Calculated properties

PBEsol run on Al₄P₂AsSb [Amm2], -1.5% biaxial strain parallel to (001) finished: lowest zone-centre optic mode frequency (negative when imaginary) = 48.62 cm⁻¹, isotropic average of the lattice thermal conductivity tensor at room temperature = 28.83 W/(m K), direction-averaged lattice contribution to the thermal conductivity at room temperature with every element isotopically pure = 29.23 W/(m K)
r²SCAN run on Ti₂Pt [I4/mmm] finished: θ_D from elastic constants = 370.2 K
r2SCAN+rVV10 run on Mg₂HgZn₃Se₆ [P3m1] finished: E_f = -0.91 eV/atom
PET-MAD-S 1.6 (machine-learned potential) run on HfZrTa₂Si₂ [Fmm2] finished: G_VRH = 91.91 GPa, Hill Young's modulus E_H = 229.1 GPa, ν (Hill average) = 0.246, polycrystalline P-wave velocity = 4.981 km/s, transverse wave speed c_T in a polycrystalline solid = 2.891 km/s, θ_D from elastic constants = 369.2 K
PBEsol run on CaRh3Sn2 [P6mm] finished: single-crystal elastic constant C44 = 69.03 GPa, direction-averaged Drude plasma frequency = 5.156 eV, Drude ħω_p (ab-plane component) = 3.186 eV, Drude plasma energy ħω_p along the c axis = 7.710 eV, directionally averaged resistivity–mean free path product = 11.90 10⁻¹⁶ Ω m², basal-plane resistivity scaling figure of merit (ρ_0λ) = 26.44 10⁻¹⁶ Ω m²
r²SCAN run on YSc₂InN₄ [Pmmm], +1.5% biaxial strain parallel to (010) finished: calculated energy band gap = 1.06 eV
MACE-MPA-0 (machine-learned potential) run on Hf₃Ru₂Au [P4/mmm] finished: single-crystal elastic constant C44 = 54.98 GPa, ν (Hill average) = 0.352, polycrystalline P-wave velocity = 3.990 km/s, transverse wave speed c_T in a polycrystalline solid = 1.906 km/s, θ_D from elastic constants = 243.3 K
PBEsol run on Zn4S3Se [I4/mmm] finished: atomic volume = 16.4 Å3/atom
PBEsol run on Sc₂YAlO₆ [R3̄] finished: E_f = -3.40 eV/atom
N12 run on SrPdTe [I4₁md] finished: E_f = -1.00 eV/atom
PBEsol run on delafossite AgAlO2 [R-3m] finished: G_VRH = 63.69 GPa, Hill Young's modulus E_H = 170.0 GPa, single-crystal elastic constant C11 = 303.0 GPa, single-crystal elastic constant C12 = 86.79 GPa, single-crystal elastic constant C13 = 73.79 GPa
HSE06 run on MgZnSn₂As₄ [I4̄] finished: highest Γ-point phonon frequency of the simulation cell = 302.9 cm⁻¹, mixing energy relative to ZnSnAs₂ and MgSnAs₂ in the I4̄2d structure = 6.424 meV/atom
SevenNet-0 (machine-learned potential) run on NaRhF₆ [R3̄] (remark: doubtful: it relaxed to a cell whose proportions differ from the given one's by over 8%; without LO-TO splitting) finished: highest optical phonon frequency at Γ = 598 cm⁻¹
rVV10 run on TiPtS₂Se₂ [P3m1] (remark: without LO-TO splitting) finished: highest optical phonon frequency at Γ = 311 cm⁻¹
PBEsol run on niobium monosulfide [P6̄m2], -1% biaxial strain parallel to (101̄0) finished: mean density of states in a window of roughly ±0.2 eV centred on E_F = 0.588 states/eV per atom, Fermi velocity averaged over the Fermi surface = 5.866 10⁵ m/s, elastic strain energy = 3.734 meV/atom, avg. in-plane stress (+ = tension) = -3.778 GPa
LDA run on Sn₂Cd₂SeTe₃ [R3m] finished: mean density of states in a window of roughly ±0.2 eV centred on E_F = 0.238 states/eV per atom
HSE06 run on ScAl₂Si [I4̄m2] finished: mean density of states in a window of roughly ±0.2 eV centred on E_F = 0.274 states/eV per atom, Fermi velocity averaged over the Fermi surface = 7.782 10⁵ m/s
SevenNet-l3i5 (machine-learned potential) run on Mg₆NPBi₂ [Fm3̄m] finished: atomic volume = 20.5 Å3/atom
HSE06 run on SrLu₂S₄ [Fd3̄m] finished: calculated lowest direct bandgap = 3.717 eV
PET-OMat-S (machine-learned potential) run on Ni₃WB₄ [Cm] finished: atomic volume = 8.9 Å3/atom
PBEsol+D3(BJ) run on BaSrAuSb [F4̄3m] finished: electron band mass = 0.12 m_0
r²SCAN run on TiIrGeSi [Cmmm] finished: E_f = -0.34 eV/atom
r²SCAN run on Sn₂AsS [R3̄m] finished: atomic volume = 23.9 Å3/atom
r2SCAN+D3(BJ) run on silver aluminium selenide [P4₂/m] (remark: doubtful: it includes the strain energy of another functional's geometry) finished: ΔE (vs. P4̄m2 phase) = 62.44 meV/atom
WC run on MnP-type nickel germanide, -3% biaxial strain parallel to (001) finished: mean density of states in a window of roughly ±0.2 eV centred on E_F = 0.376 states/eV per atom, avg. in-plane stress (+ = tension) = -6.710 GPa
PET-MAD-S 1.6 (machine-learned potential) run on SrCa₃Ag₆Al₂ [R3m] finished: single-crystal elastic constant C44 = 19.56 GPa, ν (Hill average) = 0.294, polycrystalline P-wave velocity = 3.842 km/s, transverse wave speed c_T in a polycrystalline solid = 2.077 km/s, θ_D from elastic constants = 245.2 K
MS-PBEl run on BaBiAsB₂O₇ [R3] finished: calculated energy band gap = 3.47 eV
PET-OMAD-S (machine-learned potential) run on La₂CuZnSi₂ [P6̄m2] finished: incompressibility = 80 GPa
PBEsol run on Ag₂CuSn [Pmmm] finished: mean density of states in a window of roughly ±0.2 eV centred on E_F = 0.296 states/eV per atom, Fermi velocity averaged over the Fermi surface = 11.23 10⁵ m/s, G_VRH = 29.24 GPa, Hill Young's modulus E_H = 80.49 GPa, direction-averaged Drude plasma frequency = 8.096 eV, directionally averaged resistivity–mean free path product = 8.882 10⁻¹⁶ Ω m²
HSE06 run on FeB-type manganese monoboride [Pnma], -2% biaxial strain parallel to (100) (remark: doubtful) finished: atomic volume = 9.0 Å3/atom; vs lab value: unstrained MnB (Pnma): volume 8.59 Å³/atom (300 K, diffraction)
r²SCAN run on MnPb₂ [I4/mcm], applied [110]–[001] shear of +3% finished: mean nearest-neighbour distance = 2.987 Å, shortest Pb–X distance (X in the first shell) = 2.982 Å, largest Pb–ligand distance in the first coordination shell = 3.860 Å
HSE06+BSE run on Zn₂GaAl₃O₈ [R3̄m], +1.2% biaxial strain parallel to (0001) finished: real part of the complex refractive index at 589 nm with excitonic effects = 1.891